DFT results

PET-OMAD-S (machine-learned potential) run on In (Cmce) finished: volume = 28.1 Å^3/atom [measured: In (I4/mmm): volume 25.49 Å³/atom (diffraction)]
PET-OMAD-S (machine-learned potential) run on YAlN2 (P3m1), external pressure of 1.5 GPa finished: volume = 13.9 Å^3/atom
PET-OMat-S (machine-learned potential) run on antifluorite K2S, external pressure of 4 GPa finished: volume = 29.7 Å^3/atom [measured: K2S (Fm-3m) at ambient pressure: volume 33.65 Å³/atom (diffraction)]
r2SCAN run on NbN (P-62m) finished: volume = 11.5 Å^3/atom [measured: NbN (Fm-3m): volume 10.52 Å³/atom (diffraction)]
PBEsol run on zinc-blende CdTe (F-43m), at 1.5 GPa finished: volume = 33.1 Å^3/atom [measured: CdTe (F-43m) at ambient pressure: volume 34.01 Å³/atom (diffraction)]
WC run on TiPt2Al (P4mm) finished: volume = 15.6 Å^3/atom
r2SCAN run on hcp Cd (P63/mmc), at 3 GPa finished: volume = 20.5 Å^3/atom [measured: Cd (P63/mmc) at ambient pressure: volume 21.59 Å³/atom (diffraction)]
GFN1-xTB (tight binding) run on GaP, -0.8% (001) biaxial strain finished: volume = 22.3 Å^3/atom [measured: unstrained GaP (F-43m): volume 20.24 Å³/atom (diffraction)]
PBEsol run on Zr2RuN (P63/mmc) finished: volume = 14.8 Å^3/atom
PBEsol run on K2SrC2O6 (R-3m) finished: volume = 14.8 Å^3/atom
LDA run on Ti2CSn MAX phase (P63/mmc), -2% axial strain in the [0001] direction finished: volume = 14.1 Å^3/atom
PBEsol+U run on NaCuO2 (C2/m) finished: volume = 11.2 Å^3/atom [measured: volume 11.44 Å³/atom (diffraction)]